We ran r2SCAN+rVV10 on MgTa2O6 (P42/mnm) and found that its V/N is 11.3 Å³ per atom. In experiments on it, the volume is 11.38 Å³/atom (diffraction).